Computed values

- W3TaSi8 (space group Cmmm): MACE-MPA-0 (machine-learned potential) modulus of rigidity (Hill average) 180.9 GPa, E_VRH 445.1 GPa, polycrystalline Poisson's ratio ν (Hill average) 0.230, polycrystalline longitudinal elastic wave velocity vl 7.305 km s⁻¹, vt (polycrystal) 4.327 km s⁻¹, Debye temperature from elastic wave velocities 596.3 K
- ZnSc2SnO6 (space group R3): SevenNet-l3i5 (machine-learned potential) modulus of rigidity (Hill average) 59.16 GPa, E_VRH 156.2 GPa, c11 256.4 GPa, c12 128.1 GPa, c13 88.94 GPa, c33 200.8 GPa
- Ta2V (space group I4/mmm): SevenNet-0 (machine-learned potential) modulus of rigidity (Hill average) 30.35 GPa, E_VRH 86.84 GPa, c11 268.0 GPa, c12 184.2 GPa, c13 195.3 GPa, c33 212.5 GPa
- AlB2-type tungsten diboride: PET-OMat-S (machine-learned potential) modulus of rigidity (Hill average) 112.8 GPa, E_VRH 296.5 GPa, c11 519.9 GPa, c12 130.4 GPa, c13 227.5 GPa, c33 267.0 GPa
- Mo2GaC (space group R-3m): PET-MAD-S 1.6 (machine-learned potential) modulus of rigidity (Hill average) 40.88 GPa, E_VRH 113.2 GPa, c11 253.6 GPa, c12 97.49 GPa, c13 145.7 GPa, c33 191.2 GPa
- ScMn2Ga4 (space group I4/mmm): MACE-MPA-0 (machine-learned potential) modulus of rigidity (Hill average) 56.21 GPa, E_VRH 136.6 GPa, c11 162.8 GPa, c12 77.15 GPa, c13 22.94 GPa, c33 155.0 GPa
- Al8Pb (space group I4/mmm), in the unit cell of Al8Ge: PET-MAD-S 1.6 (machine-learned potential) modulus of rigidity (Hill average) 36.37 GPa, E_VRH 99.05 GPa, c11 168.2 GPa, c12 92.56 GPa, c13 98.98 GPa, c33 156.4 GPa
- VSi4C5 (space group R3m): MACE-MPA-0 (machine-learned potential) modulus of rigidity (Hill average) 112.2 GPa, E_VRH 283.6 GPa, c11 380.7 GPa, c12 123.4 GPa, c13 98.17 GPa, c33 403.1 GPa
- Nb8Au (space group I4/mmm): PET-OMAD-S (machine-learned potential) modulus of rigidity (Hill average) 38.29 GPa, E_VRH 106.5 GPa, c11 211.9 GPa, c12 133.8 GPa, c13 136.2 GPa, c33 216.4 GPa
- Cu7Cd (space group Fm-3m), in the unit cell of Cu7In: GFN1-xTB (tight binding) modulus of rigidity (Hill average) 12.73 GPa, E_VRH 35.65 GPa, c11 70.49 GPa, c12 54.40 GPa, c44 17.31 GPa, polycrystalline Poisson's ratio ν (Hill average) 0.401
- GeSiO4 (space group Cmmm): r2SCAN meta-GGA modulus of rigidity (Hill average) 183.3 GPa, E_VRH 452.1 GPa, polycrystalline Poisson's ratio ν (Hill average) 0.234, polycrystalline longitudinal elastic wave velocity vl 9.929 km s⁻¹, vt (polycrystal) 5.855 km s⁻¹
- HfCoCu4 (space group F-43m): MACE-MPA-0 (machine-learned potential) modulus of rigidity (Hill average) 62.37 GPa, E_VRH 165.0 GPa, c11 246.8 GPa, c12 109.2 GPa, c44 58.40 GPa, polycrystalline Poisson's ratio ν (Hill average) 0.323
- YCdAsO (space group P4/nmm): MACE-MPA-0 (machine-learned potential) modulus of rigidity (Hill average) 16.62 GPa, E_VRH 46.24 GPa, c11 132.6 GPa, c12 50.73 GPa, c13 46.76 GPa, c33 93.62 GPa
- Sr2SnSb2 (space group Cmc21): r2SCAN meta-GGA modulus of rigidity (Hill average) 14.60 GPa, E_VRH 38.28 GPa, polycrystalline Poisson's ratio ν (Hill average) 0.311, polycrystalline longitudinal elastic wave velocity vl 3.228 km s⁻¹, vt (polycrystal) 1.690 km s⁻¹
- BaSnO3 (space group Pm-3m), at 12 GPa: rigid-ion Morse (force field) modulus of rigidity (Hill average) 111.1 GPa, E_VRH 283.2 GPa, c11 363.2 GPa, c12 132.3 GPa, c44 108.3 GPa, polycrystalline Poisson's ratio ν (Hill average) 0.275 [measured: BaSnO3 (Pm-3m) at ambient pressure: Young's modulus 244 GPa (powder, ultrasonic pulse-echo); BaSnO3 (cubic, Pm-3m) at ambient pressure: shear modulus 99.9 GPa (ceramic), Poisson's ratio 0.22 (ceramic)]
- ScAlBr6 (space group Fm-3m): GGA-PBEsol modulus of rigidity (Hill average) 22.17 GPa, E_VRH 55.83 GPa, c11 87.18 GPa, c12 14.41 GPa, c44 15.72 GPa
- CoRuNi4Zn2C2 (space group I4/mmm): PET-OMat-S (machine-learned potential) modulus of rigidity (Hill average) 89.21 GPa, E_VRH 233.5 GPa, c11 289.6 GPa, c12 188.6 GPa, c13 107.4 GPa, c33 453.4 GPa
- Co3Pd2Si5 (space group C2/m): MACE-MPA-0 (machine-learned potential) modulus of rigidity (Hill average) 51.83 GPa, E_VRH 140.2 GPa, polycrystalline Poisson's ratio ν (Hill average) 0.353, polycrystalline longitudinal elastic wave velocity vl 5.727 km s⁻¹, vt (polycrystal) 2.733 km s⁻¹, Debye temperature from elastic wave velocities 392.4 K
- Sc2RuRhCo4C2 (space group I4/mmm): PET-OMat-S (machine-learned potential) modulus of rigidity (Hill average) 98.16 GPa, E_VRH 253.9 GPa, c11 328.2 GPa, c12 148.2 GPa, c13 120.9 GPa, c33 411.0 GPa
- CsScS2 (space group P63/mmc), in the unit cell of CsTmS2: r2SCAN meta-GGA modulus of rigidity (Hill average) 23.63 GPa, E_VRH 57.39 GPa, c11 65.57 GPa, c12 18.43 GPa, c13 14.01 GPa
- cubic inverse perovskite Sr3SiO: GGA-PBEsol modulus of rigidity (Hill average) 41.21 GPa, E_VRH 98.05 GPa, c11 111.2 GPa, c12 23.40 GPa, c44 39.51 GPa, polycrystalline Poisson's ratio ν (Hill average) 0.190
- ZnIn2 (space group Fm-3m): PET-OMat-S (machine-learned potential) modulus of rigidity (Hill average) 6.10 GPa, E_VRH 17.34 GPa, c11 47.51 GPa, c12 31.04 GPa, c44 4.99 GPa, polycrystalline Poisson's ratio ν (Hill average) 0.421
- RbYO2 (space group P63/mmc), at 10 GPa: GGA-PBEsol modulus of rigidity (Hill average) 62.95 GPa, E_VRH 162.8 GPa, c11 240.8 GPa, c12 94.02 GPa, c13 77.19 GPa
- Hf2Pt2S3Se5 (space group P3m1): PET-MAD-S 1.6+D3(BJ) (machine-learned potential) modulus of rigidity (Hill average) 26.72 GPa, E_VRH 65.54 GPa, c11 128.8 GPa, c12 31.37 GPa, c13 14.70 GPa, c33 40.54 GPa